Calculated properties

orthorhombic ordered NbAs₀.₅P₀.₅ (Imm2) by PBE → volume 17 Å³/atom
scheelite-type NaReO₄ by PET-MAD-S 1.6 (machine-learned potential) → volume 14 Å³/atom
trigonal ScGe₂GaS₅ (P3m1) by rVV10 → volume 21 Å³/atom
tetragonal ordered GaP₀.₂₅As₀.₇₅ (I-42m) by WC → volume 22 Å³/atom
rhombohedral NaCuClBr (R3m) by MACE-MPA-0 (machine-learned potential) → volume 24 Å³/atom
TaAsO (P21/c) by PBE → volume 16 Å³/atom
rhombohedral MgB₂HfO₆ (R-3) by MACE-MPA-0 (machine-learned potential) → volume 10 Å³/atom
hexagonal Rb₄PCl (P-6m2) by revPBE → volume 42 Å³/atom
tetragonal Sr₆N₂PSb (P4/mmm) by PBEsol → volume 26 Å³/atom
orthorhombic ordered Ga₀.₈₇₅Al₀.₁₂₅Sb (Pmm2), (001) in-plane biaxial strain of -0.8% by LDA → volume 28 Å³/atom
rock-salt CdSe by LDA → volume 22 Å³/atom; vs lab value: CdSe (P63mc): volume 28.05 Å³/atom (diffraction)
cubic Li₃Bi, (001) in-plane biaxial strain of +1.2% by PBEsol → volume 19 Å³/atom
orthorhombic RbNb₂O₅ (Cmmm), (001) in-plane biaxial strain of -0.75% by rev-vdW-DF2 → volume 13 Å³/atom
orthorhombic W₃CrO₁₂ (Pmmm) by MACE-MPA-0 (machine-learned potential) → volume 14 Å³/atom
tetragonal NiAuSi₄ (P4/mmm), at a pressure of 6 GPa by PBE → volume 15 Å³/atom
orthorhombic ordered Ba₀.₅Ca₀.₅TiO₃ (Pmm2), uniaxial strain ∥ [010]: +3% by PBE → volume 13 Å³/atom
InGaAl2Sb4 (R3m) by PBE+D3 → volume 31 Å³/atom
trigonal NbMoCSi (P3m1) by LDA → volume 13 Å³/atom
trigonal MgHgZnTe₃ (P3m1), (0001) in-plane biaxial strain of -1.5% by LDA → volume 30 Å³/atom
tetragonal ordered W₀.₅Mo₀.₅S₃ (P4mm) by PET-OMAD-S (machine-learned potential) → volume 28 Å³/atom
SnSiGe2 (Cm), +1% biaxial strain in the (001) plane by PET-OMat-S (machine-learned potential) → volume 26 Å³/atom
rhombohedral ordered InP₀.₅Sb₀.₅ (R3m), at a pressure of 2 GPa by PBEsol → volume 29 Å³/atom
trigonal CdZn₂Se₃ (P3m1) by PET-MAD-S 1.6 (machine-learned potential) → volume 25 Å³/atom
orthorhombic Sn₂GePb (Pmm2) by SevenNet-0 (machine-learned potential) → volume 35 Å³/atom
monoclinic NiCu₅ (C2/m) by EAM (force field) → volume 12 Å³/atom
monoclinic In₆N₅As (Cm) by PET-MAD-S 1.6 (machine-learned potential) → volume 17 Å³/atom
orthorhombic BN (Fmm2) by GFN1-xTB (tight binding) → volume 9 Å³/atom; vs lab value: BN (F-43m): volume 5.91 Å³/atom (diffraction)
orthorhombic ZrNb₃ (Cmmm) by PBE → volume 19 Å³/atom
orthorhombic SiC (Pmm2), (010) in-plane biaxial strain of +1.2% by GFN1-xTB (tight binding) → volume 12 Å³/atom; vs lab value: unstrained SiC (51-layer polytype, R3m): volume 10.34 Å³/atom (diffraction)
monoclinic Sn₂Ge₅Te₇ (C2/m) by PBEsol → volume 27 Å³/atom
monoclinic AgAlSeTe (Cc) by PBE → volume 28 Å³/atom
PtPd2Ni5Si8 (Pm) by PBEsol → volume 13 Å³/atom